Simulation summary

| formula | symmetry | system | theory | remark | result | lab value |
|---|---|---|---|---|---|---|
| Mg2Co3Ga | - | (10-10) film, about 8 Å thick (on the ordered crystal's own axes), with Ru for the outermost Co | DFT (r2SCAN) | - | net magnetization 0.70 μB per atom | - |
| InAgS2 | Pna21, no. 33 | - | r2SCAN+D4 | - | cell volume per atom 24.3 Å³ per atom | volume 24.22 Å³/atom (diffraction) |
| CrPO5 | - | atomically thin sheet | hybrid DFT (HSE06) | - | electron affinity χ 5.23 eV | - |
| Pd2AgAuZn | Cmcm | - | HSEsol | - | near-Fermi-level density of states (DOS, window half-width ≈ 0.4 eV) 0.207 states/eV per atom; mixing energy relative to Pd2Au2Zn and Pd2Ag2Zn in the I4/mmm structure -16.53 meV/atom | - |
| CdGePAs | I212121 | - | AM05 | doubtful: it includes the strain energy of another functional's geometry | formation energy from the elements -0.07 eV per atom | - |
| ordered Ta0.5Nb0.5WCo6 | P3m1, no. 156 | - | PBEsol+DMFT | - | largest lasting magnetic moment of any d shell in the paramagnetic regime 0.233 μB; largest instantaneous d-shell magnetic moment 1.732 μB | - |
| Th3P4-type Th3As4 | - | - | DFT (PBEsol) | - | calculated energy gap between occupied and unoccupied states 0.153 eV | - |
| TaNb4CN4 | I4mm | - | DFT (PBEsol) | - | lowest q = 0 optical phonon frequency ν_opt (minus sign if imaginary) 71.55 cm^-1 | - |
| PtLaAs | I41md, no. 109 | - | DFT (LDA) | - | near-Fermi-level density of states (DOS, window half-width ≈ 0.2 eV) 0.510 states/eV per atom | - |
| tetragonal BiOBr | P4/nmm | sheet, 1 layer | DFT (LDA) | - | calculated band gap 2.26 eV | bulk BiOBr (P4/nmm): band gap 2.87 eV |
| Zn2CuBa | R3m, no. 160 | (11-20) face, 8.6-Å-thick slab | DFT (PBEsol) | - | specific surface energy 0.82 J m-2 | - |
| Sc3GaN4 | Pmmm | - | PBEsol0 | - | calculated largest energy gap near the Fermi level 2.070 eV; calculated energy gap between occupied and unoccupied states 2.070 eV | - |
| K2HOCl | P21/m, no. 11 | - | r2SCAN+D3(BJ) | doubtful | harmonic mean of the directional hole effective masses 3.503 mₑ | - |
| ordered FeGa0.25Al0.75 | Pmmm, no. 47 | - | WC | - | near-Fermi-level density of states (DOS, window half-width ≈ 0.4 eV) 1.083 states/eV per atom; spin polarization near the Fermi level -62.62 %; maximum site-projected spin moment 1.077 μB | - |
| PdNi4CoFe4Mn2 | Pmm2, no. 25 | - | PET-OMat-S (machine-learned potential) | - | bulk modulus 96 GPa | - |
| TiAgCu4 | F-43m | Zn substituting for Cu, 1 in 16 | DFT (r2SCAN) | - | lattice parameter a 6.823 Å; mean dopant-site bond length (CN = 6) 2.417 Å; relative variation of the volume per atom 0.585 % | - |
| BiCuCa | - | (110)-oriented slab, ~9 Å thick, outermost Ca replaced by Mg | hybrid DFT (HSE06) | - | calculated band gap 0.25 eV | - |
| Ni2Y2Te | P-6m2, no. 187 | (11-20) face, 6.0-Å-thick slab | DFT (LDA) | - | near-Fermi-level density of states (DOS, window half-width ≈ 0.2 eV) 0.667 states/eV per atom | - |
| GaCd2LiSe2S2 | Fmm2, no. 42 | - | r2SCAN-L | - | formation energy from the elements -0.91 eV per atom | - |
| Al4GaInSb6 | P1, no. 1 | neutral missing Sb atom (site 5 of 6), relative to the pure elements, supercell of 24 atoms | PET-OMat-S (machine-learned potential) | - | defect formation energy 2.68 eV | - |
| ordered Sn0.5Ge0.5O2 | Pmmm, no. 47 | (001) face, 9.8-Å-thick slab | DFT (LDA) | - | electron affinity χ 6.05 eV | - |
| RuAuZn2 | P4/mmm | - | optPBE-vdW | - | near-Fermi-level density of states (DOS, window half-width ≈ 0.4 eV) 0.418 states/eV per atom | - |
| ZnTi4GeC2 | P-6m2, no. 187 | C-site F, 1 out of 8 | r2SCAN+SOC | - | near-Fermi-level density of states (DOS, window half-width ≈ 0.4 eV) 0.463 states/eV per atom | - |
| ordered HgSe0.2Te0.8 | Cm, no. 8 | Hg-site Au (site 5 of 5), 1 out of 15 | DFT (r2SCAN) | - | substitution energy 0.58 eV | - |